2H beta-GaSe, isolated sheet, 3L
functional: HSE06+D3(BJ)
ionisation energy: 5.75 eV
measured: GaSe (P-6m2): ionisation energy = 5.4 eV (ultraviolet photoemission in ultrahigh vacuum)